DFT results

orthorhombic Hf$_{2}$NiCu in Amm2, under biaxial strain of -0.5% in the (001) plane | GGA-PBEsol | cell volume per atom: 16 Å^3/atom
tetragonal K$_{2}$ZrMoS$_{6}$ in P4/mmm, P = 6 GPa | LAK | cell volume per atom: 22 Å^3/atom
cubic WO$_{3}$ in Pm$\bar{3}$m, uniaxially strained by -2% along [001] | GGA-PBE | cell volume per atom: 14 Å^3/atom [measured: unstrained WO3 (P21/c): volume 13.22 Å³/atom (diffraction)]
tetragonal ordered Mg$_{0.75}$Zn$_{0.25}$O in P4/mmm | rigid-ion Morse (force field) | cell volume per atom: 9 Å^3/atom
tetragonal Ba$_{2}$HfZrO$_{6}$ in P4/mmm | MACE-MPA-0 (machine-learned potential) | cell volume per atom: 15 Å^3/atom
orthorhombic Fe$_{2}$PtNi in Pmmm, under biaxial strain of +1.5% in the (010) plane | GGA-PBEsol | cell volume per atom: 12 Å^3/atom
orthorhombic AuSe$_{2}$NbO$_{7}$ in Cmcm | r2SCAN+D3(BJ) | cell volume per atom: 14 Å^3/atom
monoclinic Cu$_{2}$InAlO$_{4}$ in C2/m, under biaxial strain of -1% in the (010) plane | PET-OMat-S (machine-learned potential) | cell volume per atom: 12 Å^3/atom